Experiment gives ZrOsSi (Pnma) a band gap of 0 eV (a metal, no gap). According to DFT-PBE, ZrOsSi (P-62m) has a computed VBM–CBM gap of 0.00 eV. At the an optimally tuned hybrid level, monoclinic CaBe(CO3)2 (C2) shows a computed VBM–CBM gap of 9.65 eV. At the DD-r²SCANH with spin-orbit coupling level, trigonal TlPt2S3 (P-3m1) shows a computed VBM–CBM gap of 1.08 eV. According to r²SCAN+D4, orthorhombic SiHF3 (Cmc2_1) has a computed VBM–CBM gap of 8.92 eV. According to DFT-r2SCAN, orthorhombic CaB2C4 (Amm2) has a computed VBM–CBM gap of 0.00 eV. According to DFT-r2SCAN, tetragonal LuHO (P4/nmm) has a computed VBM–CBM gap of 2.30 eV. According to DFT-HSE06, Sm3GaO6 (Cmc21) (remark: 4f levels left out) has a computed VBM–CBM gap of 5.34 eV. Experimentally, Cu3AsS4 (I-42m) has a band gap of 1.2 eV. At the DFT-HSE06 level, Cu3AsS4 (I-42m) shows a computed VBM–CBM gap of 0.73 eV. According to DD-r²SCANH, monoclinic Al2SiO4F2 (Cm) has a computed VBM–CBM gap of 10.79 eV. According to r²SCAN+U, monoclinic SrMnO2 (P2_1/m) has a computed VBM–CBM gap of 1.85 eV. According to DFT-HSE06, Be2FeO3 (Cm) has a computed VBM–CBM gap of 3.60 eV. At the r²SCAN+U level, monoclinic Ag3CoF6 (C2/m) shows a computed VBM–CBM gap of 1.02 eV. At the rev-vdW-DF2 level, rhombohedral Li2TlSbF6 (R3) shows a computed VBM–CBM gap of 3.84 eV. According to DFT-r2SCAN, orthorhombic BaPd5As3 (Cmcm) has a computed VBM–CBM gap of 0.00 eV. At the DFT-PBE level, orthorhombic RbFe2SbTe2 (Cmcm) shows a computed VBM–CBM gap of 0.00 eV. At the DFT-HSE06 level, orthorhombic LaYPdTe2S (Cmcm) shows a computed VBM–CBM gap of 0.78 eV. According to DFT-HSE06, BeF2 (I-42d) has a computed VBM–CBM gap of 10.42 eV. At the r²SCAN+rVV10 level, trigonal LiIrTe2 (P-3m1) shows a computed VBM–CBM gap of 0.24 eV. According to DFT-HSE06, rhombohedral KNbO2 (R-3m) has a computed VBM–CBM gap of 2.02 eV. In the lab, CuSbSe2 (Pnma) shows an optical gap of 1.05 eV (orthorhombic, single crystal, solvothermally grown). At the an optimally tuned hybrid with spin-orbit coupling level, chalcostibite-type CuSbSe2 shows a computed VBM–CBM gap of 1.18 eV. According to r²SCAN+rVV10, trigonal Hg3AsF6 (P-31m) has a computed VBM–CBM gap of 0.00 eV. At the DFT-r2SCAN level, BaSrTi2Se6 (C2) shows a computed VBM–CBM gap of 0.00 eV. According to DFT-HSE06, tetragonal KLaTe4 (P4/nbm) has a computed VBM–CBM gap of 0.99 eV. In experiments on NaSbO3 (R-3), the band gap is 3.6 eV (ilmenite). At the DFT-HSE06 level, ilmenite NaSbO3 (R-3) shows a computed VBM–CBM gap of 4.69 eV. At the HSEsol level, Cs2ThBr6 (Fm-3m) shows a computed VBM–CBM gap of 5.30 eV. In experiments on Ca2Si (Pnma), the band gap is 0.9 eV (298 K). According to DFT-HSE06, orthorhombic Ca2Si (Pnma) has a computed VBM–CBM gap of 0.67 eV. According to DFT-HSE06, trigonal SrPb2I6 (P-31m) has a computed VBM–CBM gap of 3.47 eV. According to DFT-r2SCAN, orthorhombic Ti3Mn2Sn3 (Cmcm) has a computed VBM–CBM gap of 0.00 eV. At the DFT-HSE06 level, monoclinic Rb3NaMgTeO6 (C2) shows a computed VBM–CBM gap of 4.29 eV. Experiment gives CuGaSnSe4 (tetragonal) a band gap of 1.42 eV. According to DFT-HSE06, tetragonal CuGaSnSe4 (I-4) has a computed VBM–CBM gap of 1.41 eV. At the DFT-HSE06 level, CsBeF3 (Pnma) shows a computed VBM–CBM gap of 8.91 eV. According to DFT-HSE06, trigonal Cs2SnAs2O6 (P-3m1) has a computed VBM–CBM gap of 3.80 eV.